NbNi2Zn3 in P4/mmm, Pt substituting for Ni, 1 in 8 by MACE-MPA-0 (machine-learned potential) => substitution energy -0.6 eV
RuZn4 in I4/m, Cd substituting for Zn, 1 in 20 by optB86b-vdW (remark: doubtful: it includes the strain energy of another functional's geometry) => substitution energy 0.6 eV
AgSe₂NbO₇ in Cmcm, Al_Se, 1 out of 8 by HSE06+D3(BJ) => computed maximum gap around the Fermi energy 1.595 eV, computed energy gap between occupied and unoccupied states 1.366 eV, total spin magnetic moment of the cell 1 μ_B, highest spin moment of any atom 0.519 μ_B; vs experiment: undoped AgSe2NbO7 (Cmcm): band gap = 3.12 eV (powder, 295 K, diffuse reflectance)
YAgSe₂ (100) surface in P4̄2₁m, 16.6 Å slab by DFT-PBEsol => VBM depth below vacuum 5.8 eV
Sr₄N₂BrI in R3̄m, C_N, 1 out of 8 by DFT-r2SCAN (remark: doubtful: differences from other cells or methods may come from unequal k-meshes, smearings or other settings) => highest spin moment of any atom 0.656 μ_B
Hf6CoPd2 in Amm2, (010) surface, 20.6 Å film by DFT-r2SCAN => avg. NN distance rNN 2.652 Å, film thickness measured between the outermost atomic centers 18.70 Å, min. internuclear distance 2.510 Å
Ru₃Pd₄ in C2/m by BEEF-vdW => volume 15 Å³/atom
ScNbPd₆ in P4/mmm by r²SCAN+rVV10 => D(E) averaged from about 0.4 eV below to about 0.4 eV above EF 0.414 states/eV per atom
HfTi3C2 in P-3m1, neutral C vacancy (next to 6 Ti), 36-atom cell by HSE12s => D(E) averaged from about 0.4 eV below to about 0.4 eV above EF 0.581 states/eV per atom
La₂Ag₃Cu₂ in C2/m, neutral Nᵢ, supercell of 28 atoms by r²SCAN+rVV10+SOC => D(E) averaged from about 0.4 eV below to about 0.4 eV above EF 0.531 states/eV per atom
NiCu₈Al₃ in C2, Au_Cu (site 5 of 5), 1 out of 32 by vdW-DF2 => D(E) averaged from about 0.4 eV below to about 0.4 eV above EF 0.338 states/eV per atom
Ca2BiAs in P4/mmm by DFT-r2SCAN (remark: doubtful) => D(E) averaged from about 0.2 eV below to about 0.2 eV above EF 0.373 states/eV per atom, average Fermi velocity 9.155 10⁵ m/s
GeBrAt in P3m1 by r²SCAN+rVV10 => computed maximum gap around the Fermi energy 1.971 eV, computed energy gap between occupied and unoccupied states 1.971 eV
Fe4Pt2Pd3 in C2/m, (100) surface, 8.0 Å film by DFT-PBEsol => net magnetic moment μ 1.6 μ_B/atom
Ge₃AsO₄F₃ in R3 by rev-vdW-DF2 => strong optical absorption onset E_onset at 10 μm⁻¹ 4.102 eV, reflectivity at 589 nm 11.45 %, index of refraction at 589 nm 2.023, extinction coefficient at 589 nm 0.000, index of refraction at 193 nm 1.868, extinction coefficient at 193 nm 1.105
SrMg₂Bi₂ in P1̄, Ca_Sr, 1 out of 5 by DFT-HSE06 => computed maximum gap around the Fermi energy 0.479 eV, computed energy gap between occupied and unoccupied states 0.479 eV
UIrSi3 in I4mm by OFR2 => D(E) averaged from about 0.4 eV below to about 0.4 eV above EF 0.799 states/eV per atom, electron spin polarization in an energy window around EF 56.71 %, highest spin moment of any atom 2.234 μ_B
GaAlS3 in R32, P substituting for S (site 1 of 2), 1 in 24 by DFT-HSE06 => a-axis length 6.110 Å, lattice parameter c 16.44 Å, average distance from the impurity site to the 4 nearest atoms 2.466 Å, change in cell volume per atom 0.452 %
NbNiSi₂ in P4/nmm, neutral V_Si (8-fold site), supercell of 32 atoms by DFT-PBEsol => D(E) averaged from about 0.4 eV below to about 0.4 eV above EF 0.643 states/eV per atom, electron spin polarization in an energy window around EF -1.04 %, highest spin moment of any atom 0.078 μ_B
CdPbAs₂ in I4̄2d, neutral V_As, 32-atom host supercell, chemical potentials taken from the elemental phases by MACE-MPA-0 (machine-learned potential) => defect formation enthalpy ΔHf 0.3 eV
Ru₃Pt in P6₃/mmc, Mn_Ru, dopant: Mn, 16.7% by rev-vdW-DF2 => D(E) averaged from about 0.4 eV below to about 0.4 eV above EF 1.035 states/eV per atom, electron spin polarization in an energy window around EF 19.26 %, total spin magnetic moment of the cell 1.839 μ_B, highest spin moment of any atom 2.371 μ_B
Sc2GaAl5N8 in Cm, neutral Al vacancy (site 4 of 4), 64-atom cell by DFT-HSE06 => computed maximum gap around the Fermi energy 2.306 eV, computed energy gap between occupied and unoccupied states 1.548 eV, total spin magnetic moment of the cell 3 μ_B, highest spin moment of any atom 0.654 μ_B
Sr3Cu9Al2 in C2/m, Ni substituting for Cu (4-fold site), 1 in 18 by r²SCAN+rVV10 => D(E) averaged from about 0.4 eV below to about 0.4 eV above EF 0.418 states/eV per atom
KCrS₂O₈ in P3̄ by DFT-HSE06 => a-axis length 4.799 Å, lattice parameter c 8.249 Å; vs experiment: a = 4.756, c = 8.048 Å (298 K, neutron powder diffraction)
Y₂V₂O₇ (110) surface in C2/m, 5.3 Å slab by DFT-r2SCAN => γ_surf 1.1 J/m2
Rb₂LiRhH₆ (112̄0) surface in P3̄m1, 8.9 Å slab by DFT-HSE06 => computed Eg (direct) 3.568 eV
Hf6CN2 in P-31m by DFT-HSE06 => D(E) averaged from about 0.4 eV below to about 0.4 eV above EF 0.536 states/eV per atom
KAuS3 in C2/c, (001) surface, 3.4 Å film by DFT-PBEsol => γ_surf 0.1 J/m2
SiP, neutral Si vacancy in a sheet, 64-atom cell, P-rich by r²SCAN+D3(BJ) => defect formation enthalpy ΔHf 3.1 eV
NiAs-type PtSn, As_Sn, 1 out of 24 by DFT-r2SCAN => a-axis length 4.130 Å, lattice parameter c 5.468 Å, average distance from the impurity site to the 6 nearest atoms 2.680 Å, change in cell volume per atom -0.550 %
VMo2 in P21/m by rMS-RPBEl => D(E) averaged from about 0.2 eV below to about 0.2 eV above EF 0.612 states/eV per atom
AuAlS₂ in R3̄m, neutral V_Au, supercell of 64 atoms by DFT-HSE06 => computed maximum gap around the Fermi energy 2.407 eV, computed energy gap between occupied and unoccupied states 0.000 eV